DFT results

## CaRh<sub>2</sub>B<sub>2</sub> (Fddd)
r2SCAN results
volume: 14.4 A^3/atom
experiment: volume = 14.29 Å³/atom (diffraction)

## AgGe<sub>2</sub>Te<sub>3</sub> (C2/m)
r2SCAN results
volume: 30.8 A^3/atom